First-principles data

Fe-Pt-Ni compound FePtNi2 [Pmma] by GGA-PBE (remark: doubtful: it includes the strain energy of another functional's geometry) → formation energy per atom -0.12 eV atom⁻¹
Hf2ZrVS8 (hafnium zirconium vanadium sulfide) [P-3m1] by vdW-DF-cx → maximum spin magnetic moment on a single atom 1.157 Bohr magnetons
α-Na2MoO4, uniaxial ε_[001] = +1%, ε⊥ = 0 by HSE06@PBE → computed minimum direct energy gap 6.342 eV [experimental value: unstrained Na2MoO4 (Fd-3m): optical gap = 4.57 eV (absorption edge from [F(R)hv]^2 plot, UV-Vis diffuse reflectance)]
Zn5HgSe2Te4 [P3m1] by GGA-PBE → formation energy per atom -0.45 eV atom⁻¹
Zr3Si3N8 [P-6] by GGA-PBE → electron band mass 0.47 m0
WNbSe3Te [P3m1] by rev-vdW-DF2 → unit-cell edge length a 3.436 Å, unit-cell edge length c 13.11 Å, mass density 7.945 g cm⁻³, average nearest-neighbour interatomic distance 2.610 Å, min. W–1NN distance 2.559 Å, maximum distance from W to its first-shell neighbors 2.733 Å
ordered Si0.5Ge0.25Sn0.25 [R3m], -0.5% [11-20] uniaxial strain by r²SCAN → elastic strain energy 0.234 meV per atom, uniaxial stress σ (positive in tension) -0.606 GPa
ordered Zr0.25Ti0.75Si [Pm] by PET-OMAD-S (machine-learned potential) → isotropic shear modulus μ (Hill approximation) 94.28 GPa, Hill-averaged Young's modulus 231.8 GPa
hexagonal LaCl3 [P63/m], -2.4% biaxial strain in the (0001) plane by DFT-LDA → computed energy gap 4.08 eV [experimental value: unstrained LaCl3 (P63/m): optical gap = 6.53 eV (10 K, luminescence excitation spectrum)]
WSSe [P-3m1] by optB88-vdW → cell volume per atom 20.0 Å³/atom
ordered NbAs0.5P0.5 [P-6m2] by GGA-PBEsol → direction-averaged ρλ 47.58 10⁻¹⁶ Ω m², basal-plane ρλ 62.53 10⁻¹⁶ Ω m², ρ × λ parallel to the c axis 32.18 10⁻¹⁶ Ω m², isotropic Poisson ratio (VRH) 0.244, aggregate compressional wave velocity VP 6.776 km s⁻¹, polycrystalline transverse sound velocity 3.940 km s⁻¹
rock salt AlN, +2% isotropic strain within the (111) plane by HSE06@PBE → computed minimum direct energy gap 6.328 eV [experimental value: AlN (F-43m): smallest direct gap = 5.93 eV (film, spectroscopic ellipsometry)]
ordered Sn0.5Si0.5C [P3m1], (0001) plane strained biaxially by +2.4%, remaining dimensions unchanged by GGA-PBEsol → electron band mass 0.37 m0
LaSb2NiO6 [R3], 7.5 GPa by GGA-PBEsol → net magnetization 0.20 μB/atom
W-Ag compound W3Ag [P2/m], (001) plane strained biaxially by +1%, remaining dimensions unchanged by GGA-PBE → mean density of states in a window of roughly ±0.2 eV centred on EF 0.660 states/eV per atom, elastic strain energy 5.610 meV per atom, direction-averaged in-plane stress σip (positive for tension) 5.518 GPa
CaCu5-type LaCo5 [P6/mmm], +2% biaxial strain in the (0001) plane by GGA-PBEsol → mean density of states in a window of roughly ±0.2 eV centred on EF 1.678 states/eV per atom, spin polarization near the Fermi level -80.82 %, maximum spin magnetic moment on a single atom 1.630 Bohr magnetons [experimental value: unstrained LaCo5 (P6/mmm): ordered moment = 1.6 μB (for Co, 293 K, time-of-flight neutron powder diffraction)]
PtCoB2 (platinum cobalt boride) [Pmn2_1] by WC (remark: doubtful: it includes the strain energy of another functional's geometry) → formation energy per atom -0.18 eV atom⁻¹
B2 KI by GW (G0W0 from PBEsol) → computed minimum direct energy gap 5.732 eV [experimental value: KI (rocksalt, Fm-3m): band gap = 6.3 eV (80 K, direct, Γ15(3/2)-Γ1 interband threshold, optical absorption)]
Zn2CdGa2GeO8 [Cm] by PET-MAD-S 1.6 (machine-learned potential) → cell volume per atom 11.2 Å³/atom
dhcp Mg [P6_3/mmc] by GGA-PBEsol (remark: doubtful) → average electron speed at the Fermi level 8.739 10⁵ m/s
TaCr2 [P63/mmc], +2.4% biaxial strain in the (11-20) plane, other dimensions held by GGA-PBE → mean density of states in a window of roughly ±0.4 eV centred on EF 1.006 states/eV per atom, elastic strain energy 25.29 meV per atom, direction-averaged in-plane stress σip (positive for tension) 11.70 GPa
ordered Ga1.5Al0.5O3 [Cm], +1% isotropic strain within the (001) plane by PET-MAD-S 1.6 (machine-learned potential) → elastic strain energy 2.406 meV per atom, direction-averaged in-plane stress σip (positive for tension) 3.735 GPa
CsSrBr3 [Pnma], +3% biaxial strain in the (001) plane by GGA-PBE → computed minimum direct energy gap 4.370 eV
V4Sb2O9 [Pbam] by PBE+U → cell volume per atom 14.2 Å³/atom